Computed values

As₂AuIn (P2/m) | HSE06 hybrid DFT | calculated bandgap: 0.00 eV
C₄H₁₂I₅N (C2/c) | r2SCAN meta-GGA | r²SCAN bandgap excluding SOC: 1.47 eV
MgCrRh14 (P4/mmm) | r2SCAN meta-GGA | N(EF): 1.03 per eV per atom
InZn₂Zr (P4/mmm) | r2SCAN meta-GGA | mean Bader atomic volume of zirconium: 15.8 Å^3 | mean Bader atomic volume of zinc: 17.5 Å^3 | mean Bader atomic volume of indium: 21.7 Å^3
AmMnO₃ (Pnma) | r²SCAN+U | N(EF): 0.066 per eV per atom
H₄INa (Immm) | r²SCAN+rVV10 | magnitude of the H quadrupole coupling constant: 0.220 MHz | highest NQR transition frequency for H: 0.166 MHz | electric field gradient Vzz at I: -8.41 ×10²¹ V/m² | electric field gradient asymmetry η at the iodine nucleus: 0.01 | magnitude of the I quadrupole coupling constant: 140 MHz | highest NQR transition frequency for I: 42.0 MHz
NpO(AsO4) (C2/c) | r2SCAN meta-GGA | Bader partial charge averaged over Np sites: 2.84 e | Bader partial charge averaged over As sites: 2.88 e | Bader partial charge averaged over O sites: -1.14 e
AlB2-type Al₂Th | r2SCAN meta-GGA | volume: 23.4 Å^3/atom; vs experimental value: volume = 23.13 Å³/atom (diffraction)